DFT-LDA predicts that AlMo (Cmmm, orthorhombic) (remark: doubtful) has a mean Fermi velocity of 6.539 10⁵ m/s. GGA-PBEsol gives Fe2GaSb (P21, monoclinic) a net moment of 0.61 μB per atom. GGA-PBEsol gives ordered Ta0.5Nb0.5C (Pmm2, orthorhombic) a density of 10.92 g/cm³ and a mean distance to the nearest neighbour of 2.251 Å. GGA-PBEsol gives MnFe2Pt3Ni6 (Pmm2, orthorhombic) a density of states within about 0.4 eV of the Fermi level of 0.854 states/eV per atom, a spin polarisation near the Fermi level of -30.39 % and a largest spin moment on one atom of 3.359 μB. SevenNet-l3i5 (machine-learned potential) gives AuAg2AsO4 (I-42m, tetragonal) a volume of 15.4 Å³ per atom. GGA-PBEsol gives Mg14CuMnO16 (P4/mmm, tetragonal) (under biaxial strain of -0.8% in the (001) plane) (remark: doubtful) a net moment of 0.14 μB per atom. GGA-PBEsol gives Mg3Al2N4 (C2/c, monoclinic) a shortest distance from N to its first shell of neighbours of 1.862 Å and a longest distance from N to its first shell of neighbours of 2.312 Å. GGA-PBEsol predicts that SnSi2 (P3m1, trigonal) (remark: doubtful: it includes the strain energy of another functional's geometry) has an energy of formation of 0.17 eV per atom. CHGNet 0.3.0 (machine-learned potential) predicts that hcp Tc (P63/mmc, hexagonal) has a volume of 14.6 Å³ per atom. Experimentally, it has a volume of 14.30 Å³/atom (diffraction). r²SCAN predicts that HfZrO4 (C2/m) (remark: doubtful: it includes the strain energy of another functional's geometry) has an energy of formation of -3.74 eV per atom. r²SCAN predicts that NiMn (P4/mmm, tetragonal) (fixed NiPt cell) has a density of states within about 0.2 eV of the Fermi level of 0.442 states/eV per atom, a mean Fermi velocity of 5.848 10⁵ m/s, a spin polarisation near the Fermi level of -27.73 % and a largest spin moment on one atom of 3.687 μB. r²SCAN gives ordered PbZnSe0.5Te1.5 (Pmmm, orthorhombic) a density of 7.389 g/cm³, a mean distance to the nearest neighbour of 2.986 Å, a lattice constant a of 4.266 Å, a lattice constant b of 6.185 Å, a lattice constant c of 8.577 Å and a mean distance from the Zn site to its 6 nearest neighbours of 3.047 Å. GGA-PBEsol predicts that ordered Cd0.5Hg0.5S (P-4m2, tetragonal) (uniaxial strain ε = +2% along [110]) has a volume of 25.2 Å³ per atom. GGA-PBEsol predicts that Al3NPSb (Cm) has a density of states within about 0.2 eV of the Fermi level of 0.178 states/eV per atom. GGA-PBE gives bcc Cu a density of states within about 0.2 eV of the Fermi level of 0.310 states/eV per atom and a mean Fermi velocity of 10.84 10⁵ m/s. PBE+D3(BJ) gives ordered CdI1.5Cl0.5 (R-3m, rhombohedral) (under biaxial strain of +1.6% in the (0001) plane, other dimensions fixed) a static permittivity of 9.9. MACE-MPA-0 (machine-learned potential) predicts that LaGeNO2 (Pmma) has a lowest optical phonon at the zone centre (negative if imaginary) of -150.4 cm⁻¹. vdW-DF-C09 predicts that AlBNP (Pmm2) (remark: doubtful: it includes the strain energy of another functional's geometry) has an energy of formation of 0.15 eV per atom. revTPSS predicts that Ge3Si5C5Sn3 (P3m1, trigonal) (uniaxial strain ε = -1% along [1-100]) has a density of states within about 0.4 eV of the Fermi level of 0.170 states/eV per atom. GGA-PBEsol gives Li4BaN2 (I41/amd, tetragonal) (under biaxial strain of -0.5% in the (110) plane) (remark: doubtful) a hole mass (harmonic mean over directions) of 1.961 m_e. GGA-PBE gives Cs4InNbBr12 (R-3m, rhombohedral) (uniaxial strain ε = +1.6% along [11-20]) a lattice constant c of 39.10 Å, a density of 3.865 g/cm³, a mean distance to the nearest neighbour of 2.864 Å, a shortest distance from Br to its first shell of neighbours of 2.544 Å, a longest distance from Br to its first shell of neighbours of 2.737 Å and a mean transverse strain of -0.464 %. PW91 gives Sr2NbZrO6 (P4/mmm, tetragonal) an energy of formation of -3.18 eV per atom. GGA-PBEsol gives ZrN (Fm-3m, cubic) (fixed NbN cell) a density of states within about 0.2 eV of the Fermi level of 0.294 states/eV per atom. GGA-PBE gives MgTiB4 (Pmmm, orthorhombic) (fixed MgScB4 cell) a density of states within about 0.2 eV of the Fermi level of 0.323 states/eV per atom. GGA-PBEsol gives MgZn2Te3 (P3m1, trigonal) (remark: without LO-TO splitting) a top optical phonon of 276 cm⁻¹. GGA-PBEsol predicts that Cs2SeBr6 (Fm-3m, cubic) (under biaxial strain of +0.5% in the (001) plane) has an energy relative to the unstrained cell of 0.098 meV/atom and a mean in-plane stress, positive in tension of 0.091 GPa. rSCAN gives HfMoSe3Te (P3m1, trigonal) a density of states within about 0.2 eV of the Fermi level of 0.285 states/eV per atom. SevenNet-l3i5+D3(BJ) (machine-learned potential) gives Li2BiCl5 (I4/m) an elastic constant C44 of 5.00 GPa, a Poisson's ratio (Hill average) of 0.296, a longitudinal speed of sound in a polycrystal of 3.203 km/s, a transverse speed of sound in a polycrystal of 1.724 km/s and an elastic Debye temperature of 198.9 K. RPBE gives Pt2AgCu3 (Pm, monoclinic) a density of states within about 0.2 eV of the Fermi level of 0.379 states/eV per atom. DFT-LDA gives MgZn2O3 (Cm) (-0.8% biaxial strain in the (001) plane) a longest distance from O to its first shell of neighbours of 1.960 Å and a strain normal to the (001) plane of 0.868 %. GGA-PBE gives a 2D slab of MoReSe4 (uniaxial strain εyy = +1.6%, y in-plane and ⊥ shortest lattice vector) a transverse strain in the plane of -0.315 %. revPBE gives ordered AlAs0.75Sb0.25 (Amm2, orthorhombic) a calculated band gap of 0.84 eV.